AM05 gives cubic TcLiF6 [Fm-3m, #225] a ΔEf of -2.3 eV/atom.
DFT-PBEsol gives monoclinic Ba2N2Cl [C2/c, #15] a ΔEf of -1.4 eV/atom.
DFT-PBEsol predicts that monoclinic PuCs2Br5Cl [Cm, #8] (remark: doubtful: the gap is so narrow that the bands may be inverted) has a me* of 2.60 mₑ.
DFT-PBEsol gives tetragonal AlTi2HfB [P4/mmm, #123] (keeping the HfTi2InB lattice) a lowest zone-center optical phonon frequency (negative if imaginary) of 153.7 1/cm.
GAM gives IrSe2 [P42/mnm] a mean atomic volume of 22 Å^3/atom. When IrSe2 (Pnma) is measured, the volume is 19.35 Å³/atom (diffraction).
DD-r2SCANH gives triclinic NS2O [P-1, #2] (external pressure of 2 GPa) a theoretical band gap Eg of 3.4 eV.
DFT-PBEsol gives tetragonal NaK2AsBr2Cl4 [I4/mmm, #139] a lowest zone-center optical phonon frequency (negative if imaginary) of -61.47 1/cm, an average electronic part of the relative permittivity of 3.400, a polarization-averaged long-wavelength refractive index of 1.844 and a birefringence (ne − no) of 0.097.
MACE-MPA-0 (machine-learned potential) gives tetragonal CoZrGe [P4/nmm, #129] a C44 of 72.15 GPa, a Hill-averaged Poisson ratio of 0.286, a speed of sound (longitudinal, polycrystalline) of 5.700 km s⁻¹, a transverse acoustic velocity vT in polycrystalline form of 3.120 km s⁻¹ and a Debye temperature (elastic) of 412.3 K.
DFT-PBEsol gives KBiF6 [P312] a me* of 1.73 mₑ.
HISS gives monoclinic SrC2 [C2/c, #15] (keeping the BaC2 lattice) a theoretical band gap Eg of 4.5 eV.
HISS predicts that HfFePt2 [P4/mmm] has a theoretical band gap Eg of 0.0 eV.
DFT-PBEsol predicts that orthorhombic PtFe [Pmma, #51] has an average DOS within approximately ±0.4 eV of the Fermi level of 0.832 states/eV per atom and a max. atomic spin moment ms of 2.776 μ_B. Measurements on PtFe (CuAuI type, P4/mmm) find an ordered moment of 2.8 μB (for Fe, 300 K, ordered, moment parallel to c, neutron diffraction).
hybrid DFT (HSE06) predicts that monoclinic PtLi2Rb2O4 [C2/m, #12] (keeping the K2Li2PtO4 lattice) has a theoretical band gap Eg of 3.0 eV.
BEEF-vdW predicts that NbS2 [R-3m] (at 1.5 GPa) has a mean atomic volume of 20 Å^3/atom.
PBE0 predicts that rhombohedral HgCaSe2 [R-3m, #166] has a theoretical band gap Eg of 2.0 eV.
PET-OMAD-S (machine-learned potential) predicts that orthorhombic NbTa2HfC4 [Pmm2, #25] has a lowest zone-center optical phonon frequency (negative if imaginary) of 91.75 1/cm.
vdW-DF gives B2 CsI (external pressure of 0.5 GPa) a mean atomic volume of 48 Å^3/atom. Experimentally, CsI (Pm-3m) at ambient pressure has a volume of 47.62 Å³/atom (diffraction).
r2SCAN+rVV10 gives rhombohedral VS2 [R-3m, #166] (keeping the NbS2 lattice) an average DOS within approximately ±0.2 eV of the Fermi level of 0.349 states/eV per atom, an average vF of 1.234 10⁵ m/s, a spin polarisation of the electronic states near the Fermi level of 96.66 % and a max. atomic spin moment ms of 1.184 μ_B.
hybrid DFT (HSE06) predicts that orthorhombic Al2In3P3As2 [Imm2, #44] (under biaxial strain of -2% in the (001) plane) has a first-shell P bond distance (max.) of 2.537 Å and a strain along the (001) plane normal of 2.064 %.
DFT (r2SCAN) predicts that hexagonal In5Sr [P6/mmm, #191] ([11-20], [0001] shear strain component = +1.12%) has an average DOS within approximately ±0.2 eV of the Fermi level of 0.469 states/eV per atom, a strain energy per atom of 0.204 meV atom⁻¹ and a shear stress of 0.206 GPa.
PET-MAD-S 1.6 (machine-learned potential) predicts that trigonal SnCa2S3 [P-3m1, #164] has a lowest zone-center optical phonon frequency (negative if imaginary) of 44.23 1/cm.
HSE12 predicts that GaB2P3 [P3m1] has a theoretical band gap Eg of 0.9 eV.
rVV10 predicts that monoclinic SbPSSe2 [Cm, #8] has a ΔEf of -0.1 eV/atom.
DFT (LDA) predicts that tetragonal Al2Mn [P4/mmm, #123] (keeping the MnGa2 lattice) has a lowest zone-center optical phonon frequency (negative if imaginary) of 216.8 1/cm.